Computed values

compound & symmetry & expt. & functional & mean atomic volume [Å³/atom] \\
\hline
D024 Pd$_3$Zr & P6$_3$/mmc & volume 15.74 Å³/atom (diffraction) & LAK & 17.0 \\